When TcO(SO4)·H2O in P-1 is calculated with r2SCAN meta-GGA, the formation enthalpy is -1.3 eV per atom. When pilsenite (Bi4Te3) in R-3m, #166 is calculated with r2SCAN+D4, the cell volume per atom is 36 Å^3/atom. Measurements on it find a volume of 34.22 Å³/atom (diffraction). When CaFe3P3Ti in P4/nmm, #129 is calculated with r2SCAN+rVV10, the magnetization M is 0.7 μB per atom. When Br6F6GeS2 in P-1, #2 is calculated with r2SCAN+D4, the cell volume per atom is 25 Å^3/atom. When InKO2 in I-42d, #122 is calculated with r2SCAN meta-GGA, the magnetization M is 0.0 μB per atom. We ran r2SCAN meta-GGA on Fe2Mn2NiZn in P4/nmm, #129 and found that its mass density is 7.63 g/cc, its cohesion energy is 3.74 eV per atom and its total density of states (TDOS) at E_F is 0.523 per eV per atom. We ran r2SCAN meta-GGA on CuMo6S8 in R-3, #148 and found that its cell volume per atom is 18 Å^3/atom. When Hg3Th7 in P63mc, #186 is calculated with DFT-LDA, the formation enthalpy is -0.1 eV per atom. When Mo(OH)3·H2O in P1, #1 is calculated with r2SCAN+U+rVV10, the cell volume per atom is 8 Å^3/atom. When BiTaO3S in Cmcm is calculated with r2SCAN meta-GGA, the mass density is 7.14 g/cc, the ΔE vs. competing phases is 100 meV per atom and the cohesion energy is 5.62 eV per atom. We ran r2SCAN meta-GGA on Mg6Ni23 in Fm-3m, #225 and found that its cell volume per atom is 12 Å^3/atom. We ran DFT (PBE) on 3R-AgNiO2 and found that its rigidity modulus is 34 GPa and its E is 94 GPa. When Ba2Co2O5 in P21, #4 is calculated with r2SCAN+U, the maximum atomic magnetic moment μ_max is 2.69 μB, the saturation magnetization is 0.00 T and the magnetic energy difference ΔE = E_other − E_FM (lowest-energy other order) is -194 meV per magnetic atom. We ran r2SCAN meta-GGA on B2Eu3N4 in Immm, #71 and found that its formation enthalpy is -1.3 eV per atom. When RhS3Sc in C2/m, #12 is calculated with HSE06 hybrid DFT, the calculated direct band gap is 2.14 eV. When AgHgNaO2 in Cmcm, #63 is calculated with r2SCAN+rVV10, the magnetization M is 0.0 μB per atom. When NbMnSi in P-62m (double counting: fixed, kelvin: 600) is calculated with PBEsol+DMFT at 600 K with a fixed double counting, paramagnetic, the band gap of the paramagnetic state from DMFT is 0.0 eV, the ratio of the DMFT effective mass to the band mass is 3.1, the DMFT electronic specific heat coefficient per formula unit is 25.6 mJ/(mol K²), the largest dynamically screened local magnetic moment along a single axis in the paramagnetic phase (DMFT) is 1.6 μB and the largest DMFT instantaneous local moment m_inst along the spin quantisation axis is 2.45 μB. When BaSr5O6 in P4/mmm is calculated with r2SCAN meta-GGA, the cell volume per atom is 18 Å^3/atom. When ClHO in P41, #76 is calculated with r2SCAN+D4, the cell volume per atom is 20 Å^3/atom. We ran r2SCAN meta-GGA on Al2MgO4 in P2/c, #13 and found that its calculated direct band gap is 6.54 eV. We ran r2SCAN meta-GGA on Ca2Bi in I4/mmm and found that its calculated direct band gap is 0.30 eV. When LiMnO5V in C2, #5 is calculated with r2SCAN+U, the cell volume per atom is 12 Å^3/atom. We ran r2SCAN meta-GGA on Li2Ni7Sr3 in R-3m, #166 (spin-unpolarized) and found that its cell volume per atom is 16 Å^3/atom. When BaCdO2 in Pnma, #62 is calculated with DFT (PBE), the cell volume per atom is 17 Å^3/atom. In experiments on BaCdO2 (Pnma), the volume is 16.86 Å³/atom (diffraction). When Li3NaS4Si in Aea2, #41 is calculated with r2SCANh, the cell volume per atom is 21 Å^3/atom. When Cr2FO3 in P21, #4 is calculated with r2SCAN+U, the maximum atomic magnetic moment μ_max is 2.14 μB, the saturation magnetization is 0.98 T, the magnitude of the spin polarization at the Fermi level is 100 % and the magnetic energy difference ΔE = E_other − E_FM (lowest-energy other order) is 40.8 meV per magnetic atom. We ran HSEsol on Ca2LaNaS4 in I4/mmm, #139 and found that its magnetization M is 0.0 μB per atom. We ran r2SCAN meta-GGA on AlBaFeH6 in P312, #149 and found that its formation enthalpy is -0.3 eV per atom. When AsBaNa in P63/mmc, #194 is calculated with HSEsol, the magnetization M is 0.0 μB per atom. When Ca3CrHN3 in P63/m, #176 is calculated with DFT (PBE), the calculated band-gap energy is 1.3 eV. We ran r2SCAN+U on CoF2 in Pa-3, #205 and found that its max. AM spin splitting is 0.15 eV, its avg. altermagnetic splitting ΔE_avg is 0.026 eV and its altermagnetic (AM) stabilisation energy ΔE = min(E_non-AM) − min(E_AM) is 0.1 meV per magnetic atom. We ran an optimally tuned hybrid with spin-orbit coupling on BiCd2I7 in C2, #5 and found that its calculated band-gap energy is 3.3 eV.